Computed values

At the r2SCAN level, Ni2Tl2Ga (space group P-3m1) shows a formation enthalpy of 0.05 eV atom⁻¹.
According to HSE06, BP (space group P63mc) has a formation enthalpy of -0.49 eV atom⁻¹. In the lab, BP (cubic, F-43m) shows a formation enthalpy of -27.6 kcal/mol (298 K).
According to HSE06, SrTl2O2 (space group R-3m) has a formation enthalpy of -1.42 eV atom⁻¹.
According to r2SCAN, Ir3Ge7-type Mo3Sb7 has a formation enthalpy of 0.00 eV atom⁻¹.
According to r²SCAN+U+rVV10, Co2TaSbO6 (space group R3) has a formation enthalpy of -1.86 eV atom⁻¹.
At the r2SCAN level, TcBaO3 (space group Pm-3m) shows a formation enthalpy of -2.41 eV atom⁻¹.
At the r²SCAN+rVV10 level, BaSi (space group Cmcm) shows a formation enthalpy of -0.56 eV atom⁻¹. As measured, BaSi (Cmcm) has a formation enthalpy of -100 kJ/mol (give or take 0.03, by Knudsen effusion).
According to r²SCAN+U, Fe2MgO3 (space group P-1) has a formation enthalpy of -1.96 eV atom⁻¹.